Calculated properties

orthorhombic Li2CuTaTe4 (P222, No. 16) / r2SCAN+rVV10 / volume per atom 28.9 Å³/atom
NaCdTl (Cmcm) / r2SCAN meta-GGA / volume per atom 26.9 Å³/atom
Rb2NaGaAs2 (Pccm) / rev-vdW-DF2 / volume per atom 29.4 Å³/atom
cubic TaNbCr4 (F-43m, No. 216) / r2SCAN meta-GGA / volume per atom 13.7 Å³/atom
monoclinic Pb2FeTaO6 (C2/m, No. 12) / r2SCAN+U / volume per atom 15.7 Å³/atom
monoclinic K2Be5H12 (C2, No. 5) / r2SCAN meta-GGA / volume per atom 10.6 Å³/atom
Cr3Zn2C (P-3m1) / r2SCAN meta-GGA / volume per atom 12.6 Å³/atom
C2O2N2S2 (C2/c) / r2SCAN+D4 / volume per atom 14.2 Å³/atom
trigonal Li2CeN2 (P-3m1, No. 164) / r2SCAN meta-GGA / volume per atom 12.0 Å³/atom
chalcopyrite CuAlS2 / r2SCAN meta-GGA / volume per atom 18.4 Å³/atom [experiment: volume = 18.38 Å³/atom (diffraction)]
orthorhombic Cs3RbTe2 (Pmc21, No. 26) / r2SCAN meta-GGA / volume per atom 51.5 Å³/atom
PCl9 (C2) / r2SCAN+rVV10 / volume per atom 30.2 Å³/atom
rhombohedral ThGeOTe2 (R-3m, No. 166) / r2SCAN+rVV10 / volume per atom 26.5 Å³/atom
Li2BaSiSe4 (P3121) / HSEsol / volume per atom 25.1 Å³/atom
orthorhombic NaBC3 (Cmmm, No. 65) / r2SCAN meta-GGA / volume per atom 10.3 Å³/atom
cubic FeNiGe (F-43m, No. 216) / r2SCAN meta-GGA / volume per atom 14.2 Å³/atom
orthorhombic NaFeO3 (Fddd, No. 70) / r2SCAN+U / volume per atom 11.1 Å³/atom
tetragonal LaMgSi (I41md, No. 109) / r2SCAN meta-GGA / volume per atom 25.6 Å³/atom
trigonal Nb2O2N (P-3m1, No. 164) / r2SCAN+rVV10 / volume per atom 11.4 Å³/atom
hcp Os / DFT (PBE) / volume per atom 14.3 Å³/atom [experiment: volume = 13.98 Å³/atom (diffraction)]
cubic CaB6 (Pm-3m, No. 221), without spin polarization / r2SCAN meta-GGA / volume per atom 10.1 Å³/atom [experiment: CaB6 (Pm-3m): volume = 10.17 Å³/atom (diffraction)]
monoclinic TlFe2S3 (P21/m, No. 11) / r2SCAN meta-GGA / volume per atom 23.1 Å³/atom [experiment: TlFe2S3 (Cmcm): volume = 22.03 Å³/atom (diffraction)]
rhombohedral Fr4HgSb2 (R-3m, No. 166) / r2SCAN+rVV10 / volume per atom 55.4 Å³/atom
monoclinic AlBO3 (Cc, No. 9) / r2SCAN meta-GGA / volume per atom 10.1 Å³/atom [experiment: AlBO3 (R-3c): volume = 7.91 Å³/atom (diffraction)]
triclinic MgF2·5H2O (P-1, No. 2) / r2SCAN+D3 / volume per atom 7.8 Å³/atom
LaOsO4 (C2/c) / r2SCAN meta-GGA / volume per atom 12.8 Å³/atom
hexagonal PbI2 (P-62c, No. 190) / DFT (PBE) / volume per atom 42.2 Å³/atom [experiment: PbI2 (R-3m): volume = 41.84 Å³/atom (diffraction)]
rhombohedral Ca3Mn2Bi2Te2 (R-3m, No. 166) / r2SCAN meta-GGA / volume per atom 30.1 Å³/atom
orthorhombic TaNiAl (Cmcm, No. 63) / r2SCAN+rVV10 / volume per atom 13.7 Å³/atom
hexagonal Sc3Ni2Al4 (P-6, No. 174) / r2SCAN meta-GGA / volume per atom 16.6 Å³/atom
Hf7Ir3 (P63mc) / r2SCAN meta-GGA / volume per atom 20.6 Å³/atom
monoclinic Sr3Ca3Mn4O14 (Cm, No. 8) / r2SCAN meta-GGA / volume per atom 11.5 Å³/atom